First-principles data

Crystal	Symmetry	Functional	Atomic volume [Å³/atom]	experiment
(N2H5)(H2PO4)	P212121	r²SCAN+rVV10	8.0	volume = 8.42 Å³/atom (diffraction)
Ti8RhPd3	P4/mmm	r²SCAN	15.8	-
MgPt7In2P2	I4/mmm	r²SCAN	18.3	-
K2CrO3	C2/c	r²SCAN+U	15.3	-
CsTlInCl3	C2/m	r²SCAN+rVV10	33.5	-
NaAmMo2O8	I-4	r²SCAN	13.2	-
SrMgGa	P4/nmm	r²SCAN	27.7	-
TlZnRuF6	Imma	r²SCAN	15.6	-
Rb2Mg5Sb4	Cmcm	r²SCAN+rVV10	30.3	-
VWN	P4/nmm	r²SCAN	11.1	-
EuOsSi	P4/nmm	r²SCAN	21.0	-
Ba2ThTcO6	Fm-3m	r²SCAN	15.8	-
Sc2GaSn	P21/m	r²SCAN	21.8	-
Cs2NaSmF6	Fm-3m	r²SCAN	19.0	-
PbSbO(PO4)	P-1	r²SCAN	14.9	-
CsCd2MnBr8	P-1	r²SCAN+U+rVV10	31.8	-